ordered Bi2Se0.5Te2.5 in R-3m, no. 166
functional: r2SCAN+rVV10
remark: without LO-TO splitting
maximum zone-center phonon frequency (no LO-TO splitting): 153 cm^-1

CoSi in Pnma, -2.4% biaxial strain in the (001) plane
functional: r²SCAN
remark: without LO-TO splitting
maximum zone-center phonon frequency (no LO-TO splitting): 505 cm^-1
experimental value: unstrained CoSi (P213): highest zone-centre phonon = 420 cm⁻¹ (single crystal, infrared reflectivity)

Ga2InSb2 in P-3m1, no. 164
functional: GGA-PBEsol
remark: without LO-TO splitting
maximum zone-center phonon frequency (no LO-TO splitting): 155 cm^-1

tungsten diboride in R-3m, no. 166
functional: r²SCAN
remark: without LO-TO splitting
maximum zone-center phonon frequency (no LO-TO splitting): 919 cm^-1

LaRhGe3 in I4mm
functional: r²SCAN
remark: without LO-TO splitting
maximum zone-center phonon frequency (no LO-TO splitting): 255 cm^-1
experimental value: highest zone-centre phonon = 267.1 cm⁻¹ (body-centred tetragonal, non-centrosymmetric, single crystal, 10 K, Raman scattering)

ReAlSn in P4/nmm, no. 129
functional: r²SCAN
remark: without LO-TO splitting
maximum zone-center phonon frequency (no LO-TO splitting): 410 cm^-1

L1₂-ordered Pt3Ag, +1.6% [001] uniaxial strain
functional: EAM (force field)
remark: without LO-TO splitting
maximum zone-center phonon frequency (no LO-TO splitting): 187 cm^-1

6H-SiC in P63mc, +3% biaxial strain in the (11-20) plane
functional: GGA-PBEsol
remark: without LO-TO splitting
maximum zone-center phonon frequency (no LO-TO splitting): 870 cm^-1
experimental value: unstrained SiC (3C (zinc blende), F-43m): highest zone-centre phonon = 797.5 cm⁻¹ (292 K, FTIR reflectance)

ordered AlAs0.4Sb0.6 in R-3m, no. 166
functional: r²SCAN
remark: without LO-TO splitting
maximum zone-center phonon frequency (no LO-TO splitting): 292 cm^-1

ZrRu2Si in Fm-3m, at 6 GPa
functional: r²SCAN
remark: without LO-TO splitting
maximum zone-center phonon frequency (no LO-TO splitting): 274 cm^-1

Bi3SbSe2Te4 in R3m, no. 160, +1.5% strain along the [1-100] axis, no transverse cell relaxation
functional: PET-OMat-S+D3(BJ) (machine-learned potential)
remark: without LO-TO splitting
maximum zone-center phonon frequency (no LO-TO splitting): 165 cm^-1

Ag2ZnSiS2Se2 in Fmm2, no. 42
functional: r²SCAN
remark: without LO-TO splitting
maximum zone-center phonon frequency (no LO-TO splitting): 468 cm^-1

beryllium telluride in P42/mnm, no. 136
functional: PBEsol+D3(BJ)
remark: without LO-TO splitting
maximum zone-center phonon frequency (no LO-TO splitting): 531 cm^-1
experimental value: BeTe (F-43m): highest zone-centre phonon = 461 cm⁻¹ (film, Raman scattering)

Cu6InSb in P-6m2, no. 187
functional: PET-OMat-S (machine-learned potential)
remark: without LO-TO splitting
maximum zone-center phonon frequency (no LO-TO splitting): 217 cm^-1

ordered Cd0.75Hg0.25S in P-43m, no. 215
functional: PET-MAD-S 1.6 (machine-learned potential)
remark: without LO-TO splitting
maximum zone-center phonon frequency (no LO-TO splitting): 286 cm^-1

TiTa5Pt2 in P-4m2
functional: EAM (force field)
remark: without LO-TO splitting
maximum zone-center phonon frequency (no LO-TO splitting): 329 cm^-1

KNaCdO2 in C2/m, no. 12, with the lattice vectors of RbNaCdO2
functional: GGA-PBEsol
remark: without LO-TO splitting
maximum zone-center phonon frequency (no LO-TO splitting): 462 cm^-1

Li2CdSnS4 in I-42m, no. 121
functional: GGA-PBEsol
remark: without LO-TO splitting
maximum zone-center phonon frequency (no LO-TO splitting): 383 cm^-1

Ti2S in P-3m1, no. 164
functional: GGA-PBEsol
remark: without LO-TO splitting
maximum zone-center phonon frequency (no LO-TO splitting): 409 cm^-1

TiMo2Si2C5 in R3m, no. 160, (0001) in-plane biaxial strain of -1%
functional: r²SCAN
remark: without LO-TO splitting
maximum zone-center phonon frequency (no LO-TO splitting): 793 cm^-1

ScYN2 in P2/m, no. 10
functional: GGA-PBEsol
remark: without LO-TO splitting
maximum zone-center phonon frequency (no LO-TO splitting): 624 cm^-1

Sc2IrCu in Fm-3m, no. 225
functional: r²SCAN
remark: without LO-TO splitting
maximum zone-center phonon frequency (no LO-TO splitting): 270 cm^-1

scheelite calcium tungstate, -1% [001] uniaxial strain
functional: GGA-PBEsol
remark: without LO-TO splitting
maximum zone-center phonon frequency (no LO-TO splitting): 906 cm^-1
experimental value: unstrained CaWO4 (scheelite, I41/a): highest zone-centre phonon = 912 cm⁻¹ (single crystal, Raman, Ag mode)

hexagonal molybdenum phosphide, (11-20) in-plane biaxial strain of +3%
functional: LDA
remark: without LO-TO splitting
maximum zone-center phonon frequency (no LO-TO splitting): 389 cm^-1
experimental value: unstrained MoP (P-6m2): highest zone-centre phonon = 409 cm⁻¹ (single crystal, Raman at room temperature)

VPt3 in Pm-3m, no. 221, -3% [001] uniaxial strain
functional: CHGNet 0.3.0 (machine-learned potential)
remark: without LO-TO splitting
maximum zone-center phonon frequency (no LO-TO splitting): 142 cm^-1

Mg2HgO3 in Cmcm, no. 63
functional: GGA-PBEsol
remark: without LO-TO splitting
maximum zone-center phonon frequency (no LO-TO splitting): 524 cm^-1

Fe2CuAl3 in P4/mmm, no. 123, -0.75% [110] uniaxial strain
functional: GGA-PBEsol
remark: without LO-TO splitting
maximum zone-center phonon frequency (no LO-TO splitting): 376 cm^-1

Lu6In3PN2 in C2/m, no. 12
functional: GGA-PBEsol
remark: without LO-TO splitting
maximum zone-center phonon frequency (no LO-TO splitting): 421 cm^-1

Rh2CuAl3 in Cmmm, no. 65
functional: HISS
remark: without LO-TO splitting
maximum zone-center phonon frequency (no LO-TO splitting): 354 cm^-1

ZrScRh10 in C2/m, no. 12, -1.5% [100] uniaxial strain
functional: r²SCAN
remark: without LO-TO splitting
maximum zone-center phonon frequency (no LO-TO splitting): 251 cm^-1

K5InO2S in P4/mmm, no. 123
functional: SevenNet-l3i5 (machine-learned potential)
remark: without LO-TO splitting
maximum zone-center phonon frequency (no LO-TO splitting): 435 cm^-1

τ-MnAl in P4/mmm, -2.4% biaxial strain in the (110) plane
functional: HSE
remark: doubtful; without LO-TO splitting
maximum zone-center phonon frequency (no LO-TO splitting): 283 cm^-1